compound & space group & method & average volume per atom [Å³ per atom] & observed \\
\hline
SrGa2Br5Cl & P212121 & r²SCAN+rVV10 & 29.5 & - \\
Li4(OH)3Cl & P21/m & DFT-r2SCAN & 11.0 & - \\
AuSbSr & P-6m2 & DFT-PBEsol & 27.8 & AuSbSr (P63/mmc): volume 27.40 Å³/atom (diffraction) \\
Ni2ZnZr & P63/mmc & DFT-PBEsol & 14.0 & - \\
TiRuTe & F-43m & DFT-r2SCAN & 18.9 & - \\
B3Be2O24P7 & P-4 & r²SCAN+rVV10 & 13.8 & - \\
BaO8PbW2 & I-4 & DFT-r2SCAN & 15.9 & - \\
LiNiO2 & I41/amd & r²SCAN+U & 8.2 & - \\